- TiNb3S4Se4 (P3m1): HSE06+D3(BJ) volume 19.6 Å³ per atom
- arsenic dioxide (Pmna, orthorhombic): rev-vdW-DF2 volume 13.8 Å³ per atom [experiment: AsO2 (Pnma): volume 13.63 Å³/atom (diffraction)]
- intermetallic PuIn₃ (P4/mmm, tetragonal): r2SCAN (remark: not the ground state) volume 25.0 Å³ per atom
- zirconium hafnium aluminum nitride Zr₄HfAlN₆ (C2/m, monoclinic), biaxially strained by +1% in the (001) plane: PET-OMAD-S (machine-learned potential) volume 12.7 Å³ per atom
- chromium hafnium fluoride CrHfF₆ (R3̄, rhombohedral): MACE-MPA-0 (machine-learned potential) volume 17.6 Å³ per atom
- Na₂La₂SbCl₅ (I4/mmm, tetragonal), 2 GPa: rev-vdW-DF2 volume 31.0 Å³ per atom
- ordered Ge₀.₇₅Si₀.₂₅ (P2₁/m, monoclinic), biaxially strained by +2% in the (001) plane: CHGNet 0.3.0 (machine-learned potential) volume 23.1 Å³ per atom
- B2 plutonium monotelluride: LDA volume 24.9 Å³ per atom [experiment: PuTe (Fm-3m): volume 29.55 Å³/atom (diffraction)]
- ordered Sr₀.₅Ca₀.₅Pt₂Sb₂ (P4mm, tetragonal), biaxially strained by +4.5% in the (001) plane: r2SCAN volume 23.8 Å³ per atom
- SrB2PbO6 (R-3): BEEF-vdW volume 13.3 Å³ per atom
- MnFe₅GeGa (Amm2, orthorhombic), +1.5% axial strain in the [010] direction: HSE06 (remark: doubtful) volume 13.6 Å³ per atom
- SrMg4O5 (C2/m): PET-OMat-S (machine-learned potential) volume 11.7 Å³ per atom
- CsRbCu2F6 (I422), at 2 GPa: HSE06 volume 15.2 Å³ per atom
- AuBSe2 (I-42d): r2SCAN+D3(BJ)-ATM+SOC volume 18.7 Å³ per atom
- yttrium cobalt arsenide Y₃Co₄As₄ (Immm, orthorhombic): r2SCAN volume 16.7 Å³ per atom
- intermetallic Nb₁₁W (Immm, orthorhombic), 5 GPa: PET-MAD-S 1.6 (machine-learned potential) volume 17.3 Å³ per atom